Simulation summary

TaPtS4 (No. 10) (in the unit cell of TaPtSe4) was studied in rev-vdW-DF2, where its density of states within about 0.2 eV of the Fermi level equals 0.543 states/eV per atom.

T′-La2CuO4 was studied in GGA-PBEsol, where its density of states within about 0.2 eV of the Fermi level equals 0.143 states/eV per atom.

Within GFN1-xTB (tight binding), AgCu2I4 (No. 111) (+2% equibiaxial strain in (110)) is found to have a density of states within about 0.2 eV of the Fermi level of 1.266 states/eV per atom, an energy relative to the unstrained cell of 3.440 meV/atom and a mean in-plane stress, positive in tension of 0.743 GPa.

Mn2Ni4PtPd (No. 47) (+0.75% equibiaxial strain in (001)) was studied in r2SCAN meta-GGA, where its density of states within about 0.2 eV of the Fermi level equals 0.539 states/eV per atom, its spin polarisation near the Fermi level equals -29.72 %, its largest spin moment on one atom equals 3.856 μB, its energy relative to the unstrained cell equals 1.078 meV/atom and its mean in-plane stress, positive in tension equals 1.770 GPa.

MnTe (P63/mmc) was studied in WC, where its density of states within about 0.2 eV of the Fermi level equals 0.364 states/eV per atom, its mean Fermi velocity equals 3.104 10⁵ m/s and its largest spin moment on one atom equals 3.813 μB. As measured, it has an ordered moment of 5 μB (NiAs type, for Mn).

Within SG4, NbIr3Al2 (No. 123) is found to have a density of states within about 0.2 eV of the Fermi level of 0.284 states/eV per atom, a shear modulus (Hill average) of 145.1 GPa, a Young's modulus (Hill average) of 368.2 GPa, an elastic constant C11 of 466.9 GPa, an elastic constant C12 of 141.2 GPa and an elastic constant C13 of 190.0 GPa.

Within HISS, MgMn2C (R3m) is found to have a density of states within about 0.2 eV of the Fermi level of 0.215 states/eV per atom, a spin polarisation near the Fermi level of 31.14 % and a largest spin moment on one atom of 4.035 μB.

LiMgIr4Sn4 (No. 25) (-0.75% equibiaxial strain in (001)) was studied in r2SCAN meta-GGA, where its density of states within about 0.2 eV of the Fermi level equals 0.384 states/eV per atom and its mean in-plane stress, positive in tension equals -1.287 GPa.

Rb2ScRuO6 (Fm-3m) (on the lattice of K2ScRuO6) was studied in GGA-PBEsol, where its density of states within about 0.2 eV of the Fermi level equals 0.385 states/eV per atom, its shear modulus (Hill average) equals 93.43 GPa, its Young's modulus (Hill average) equals 236.0 GPa, its elastic constant C11 equals 319.7 GPa, its elastic constant C12 equals 89.16 GPa and its elastic constant C44 equals 81.17 GPa.

Ba4Ni (Pm-3m) was studied in r2SCAN meta-GGA, where its density of states within about 0.2 eV of the Fermi level equals 0.788 states/eV per atom, its shear modulus (Hill average) equals 8.13 GPa, its Young's modulus (Hill average) equals 20.22 GPa, its elastic constant C11 equals 22.37 GPa, its elastic constant C12 equals 8.54 GPa and its elastic constant C44 equals 9.06 GPa.

D03 Fe3Si (+1.2% strain applied along the [001] axis) was studied in r2SCAN meta-GGA, where its density of states within about 0.2 eV of the Fermi level equals 0.662 states/eV per atom, its mean Fermi velocity equals 4.388 10⁵ m/s, its spin polarisation near the Fermi level equals -46.59 % and its largest spin moment on one atom equals 2.716 μB. When unstrained Fe3Si (Fm-3m) is measured, the ordered moment is 2.4 μB (for Fe).

rock-salt InP (Fm-3m) was studied in HSE06 hybrid DFT, where its density of states within about 0.2 eV of the Fermi level equals 0.417 states/eV per atom and its mean Fermi velocity equals 8.241 10⁵ m/s.

Within r²SCAN+rVV10, CaScSb2 (No. 139) (+3.6% (001) biaxial strain, out-of-plane dimension fixed) is found to have a density of states within about 0.2 eV of the Fermi level of 0.669 states/eV per atom, an energy relative to the unstrained cell of 21.20 meV/atom and a mean in-plane stress, positive in tension of 3.074 GPa.

Within GGA-PBEsol, V2PtNi3 (P4/mmm) (on the lattice of V2FeNi3) is found to have a density of states within about 0.2 eV of the Fermi level of 1.083 states/eV per atom.

Within r2SCAN meta-GGA, CuAuSn6 (R-3) is found to have a density of states within about 0.2 eV of the Fermi level of 0.434 states/eV per atom.

NbCu8 (No. 139) (in the unit cell of NbRh8) was studied in r2SCAN meta-GGA, where its density of states within about 0.2 eV of the Fermi level equals 0.681 states/eV per atom.